DFT results

trigonal HfSSe (P3m1) by r²SCAN+D3(BJ)-ATM (remark: without LO-TO splitting) → maximum zone-center phonon frequency (no LO-TO splitting) 306 cm^-1
CoAg (P-3m1) by EAM (force field) (remark: without LO-TO splitting) → maximum zone-center phonon frequency (no LO-TO splitting) 279 cm^-1
TiNiSi (F-43m), -1.2% biaxial strain in the (110) plane by PET-MAD-S 1.6 (machine-learned potential) (remark: without LO-TO splitting) → maximum zone-center phonon frequency (no LO-TO splitting) 377 cm^-1
cadmoselite (CdSe), ε_[0001] = +1.5%, uniaxial by bond-order (force field) (remark: without LO-TO splitting) → maximum zone-center phonon frequency (no LO-TO splitting) 226 cm^-1
trigonal Ga6AsN5 (P31m) by GFN1-xTB (tight binding) (remark: without LO-TO splitting) → maximum zone-center phonon frequency (no LO-TO splitting) 464 cm^-1
tetragonal LaLuY2O6 (I-42m) by SevenNet-l3i5 (machine-learned potential) (remark: without LO-TO splitting) → maximum zone-center phonon frequency (no LO-TO splitting) 777 cm^-1
orthorhombic BN (Fmm2), ε_[010] = -2%, uniaxial by LDA (remark: without LO-TO splitting) → maximum zone-center phonon frequency (no LO-TO splitting) 1380 cm^-1 [experiment: unstrained BN (hexagonal, P63/mmc): highest zone-centre phonon 1370 cm⁻¹ (Lorentz oscillator parameters from literature infrared data)]
trigonal SiGe (P3m1), ε_[0001] = -2%, uniaxial by PBEsol (remark: without LO-TO splitting) → maximum zone-center phonon frequency (no LO-TO splitting) 485 cm^-1 [experiment: Si0.5Ge0.5 (diamond-type random alloy, Fd-3m): highest zone-centre phonon 490 cm⁻¹ (film, 300 K, Raman scattering)]
InScSi2O7 (C2) by PBE (remark: without LO-TO splitting) → maximum zone-center phonon frequency (no LO-TO splitting) 1081 cm^-1
hexagonal ScAl3C3 (P63/mmc) by PBEsol (remark: without LO-TO splitting) → maximum zone-center phonon frequency (no LO-TO splitting) 786 cm^-1
PdFe (Pm-3m), on the lattice of CoFe by PBE (remark: without LO-TO splitting) → maximum zone-center phonon frequency (no LO-TO splitting) 262 cm^-1
rhombohedral LaLuCO (R3m), ε_[0001] = -3%, uniaxial by PBEsol (remark: without LO-TO splitting) → maximum zone-center phonon frequency (no LO-TO splitting) 523 cm^-1
4H-ZnS, (0001) plane strained biaxially by -0.75% by PBEsol (remark: without LO-TO splitting) → maximum zone-center phonon frequency (no LO-TO splitting) 341 cm^-1 [experiment: unstrained ZnS (F-43m): highest zone-centre phonon 277.5 cm⁻¹ (16 K, Raman scattering)]
tetragonal HfNbO4 (I41/a) by SevenNet-0 (machine-learned potential) (remark: without LO-TO splitting) → maximum zone-center phonon frequency (no LO-TO splitting) 635 cm^-1
NaAg2Br2I (P3m1) by SevenNet-0 (machine-learned potential) (remark: without LO-TO splitting) → maximum zone-center phonon frequency (no LO-TO splitting) 145 cm^-1
cubic CoCu3 (Fm-3m) by PBE (remark: without LO-TO splitting) → maximum zone-center phonon frequency (no LO-TO splitting) 256 cm^-1
trigonal ScLuO3 (P3m1) by SevenNet-0 (machine-learned potential) (remark: without LO-TO splitting) → maximum zone-center phonon frequency (no LO-TO splitting) 550 cm^-1
tetragonal BaCoSnSe4 (I-4) by SevenNet-0 (machine-learned potential) (remark: without LO-TO splitting) → maximum zone-center phonon frequency (no LO-TO splitting) 214 cm^-1
orthorhombic PbCd2S3 (Cmmm) by WC (remark: without LO-TO splitting) → maximum zone-center phonon frequency (no LO-TO splitting) 303 cm^-1
orthorhombic InGa2As2Sb (Imm2), (001) plane strained biaxially by -2% by PBEsol (remark: without LO-TO splitting) → maximum zone-center phonon frequency (no LO-TO splitting) 262 cm^-1
trigonal In2GaAs2Sb (P-3m1), (0001) plane strained biaxially by -2.4% by MACE-MPA-0 (machine-learned potential) (remark: without LO-TO splitting) → maximum zone-center phonon frequency (no LO-TO splitting) 133 cm^-1
trigonal GeSc4Te7 (P-3m1) by r²SCAN+rVV10 (remark: without LO-TO splitting) → maximum zone-center phonon frequency (no LO-TO splitting) 254 cm^-1
Na2Ag2SeTe (P4mm) by r²SCAN+D3(BJ) (remark: without LO-TO splitting) → maximum zone-center phonon frequency (no LO-TO splitting) 178 cm^-1
Hf2C (R-3m) by PET-OMat-S (machine-learned potential) (remark: without LO-TO splitting) → maximum zone-center phonon frequency (no LO-TO splitting) 588 cm^-1